{"compound": "NW", "space_group": "P6₃/mmc", "system": "external pressure of 8 GPa", "method": "PBE", "density of states N(E) averaged over approximately EF ± 0.2 eV [states/eV per atom]": 0.394, "Fermi-surface average of vF [10⁵ m/s]": 8.168, "enthalpy per atom referenced to the WC-type polymorph [meV/atom]": -110.1}
{"compound": "C", "space_group": "Fd-3m", "lab value": "band gap 5.5 eV (diamond, 298 K)", "method": "PBE", "computed electronic band gap [eV]": 4.21}
{"compound": "BiSb3SeTe5", "space_group": "Cm", "system": "-1.5% biaxial strain in the (100) plane", "method": "HSE06", "remark": "doubtful: the step to a band edge, which was taken from another method's bands, may not hold here", "computed electronic band gap [eV]": 0.00}
{"compound": "V2SiGe", "space_group": "Pmmm", "method": "PW91", "volume [Å^3/atom]": 13.9}
{"compound": "BN", "space_group": "Fm-3m", "lab value": "BN (hexagonal (h-BN), P63/mmc): smallest direct gap 6.45 eV (film, doped, 300 K, photocurrent excitation spectroscopy)", "method": "GW (G0W0@PBE)", "computed direct band gap [eV]": 6.830}
{"compound": "GeSi5C6", "space_group": "Cm", "method": "PET-OMAD-S+D3(BJ) (machine-learned potential)", "volume [Å^3/atom]": 10.4}
{"compound": "GeHfSiZr", "space_group": "Pmma", "method": "r²SCAN", "volume [Å^3/atom]": 18.5}
{"compound": "ZrS2", "system": "sheet, +4.8% uniaxial strain in its plane, at right angles to a shortest lattice vector, other dimensions held", "method": "GFN1-xTB (tight binding)", "E(ε) − E(0) [meV/atom]": 14.17, "uniaxial membrane stress (negative in compression) [N/m]": 2.210}
{"compound": "CaO₆Sn₂Sr", "space_group": "P4/mmm", "method": "r²SCAN", "ΔHf [eV per atom]": -2.39}
{"compound": "FeNi₆Pt", "space_group": "Pmm2", "system": "ε_biax = +0.5% in the (001) plane", "method": "PET-OMat-S (machine-learned potential)", "volume [Å^3/atom]": 11.7}
{"compound": "Ag₂Cu₂FP", "space_group": "P4mm", "system": "external pressure of 10 GPa", "method": "r²SCAN", "volume [Å^3/atom]": 13.6}
{"compound": "O3-NaScO2", "space_group": "R-3m", "method": "AM05", "electron effective mass [mₑ]": 1.12}
{"compound": "TlGaSeTe", "space_group": "P4mm", "system": "at 8 GPa", "method": "PBEsol", "volume strain εV [%]": -15.07}
{"compound": "BiSbSe₂Te", "space_group": "R3m", "lab value": "a = 4.16, c = 29.41 Å (powder XRD of crushed crystals)", "method": "PBE+D3(BJ)", "unit-cell edge length a [angstrom]": 4.168, "lattice constant c [angstrom]": 28.79, "ρ_calc [g/cc]": 7.085, "avg. NN distance rNN [angstrom]": 2.907}
{"compound": "CdMgO₆Sn₂", "space_group": "R3", "method": "PBE", "unit-cell edge length a [angstrom]": 5.455, "lattice constant c [angstrom]": 14.65, "ρ_calc [g/cc]": 6.205, "avg. NN distance rNN [angstrom]": 2.094, "shortest Sn–neighbor distance in the first coordination shell [angstrom]": 2.069, "maximum first-shell Sn–neighbour separation r_max [angstrom]": 2.153}
{"compound": "Co₂Si₂TiV", "space_group": "P2₁/m", "system": "ε_biax = +1% in the (001) plane", "method": "LDA", "unit-cell edge length a [angstrom]": 5.982, "cell length b [angstrom]": 3.618, "lattice constant c [angstrom]": 6.674, "ρ_calc [g/cc]": 6.273, "avg. NN distance rNN [angstrom]": 2.331, "shortest Co–neighbor distance in the first coordination shell [angstrom]": 2.227}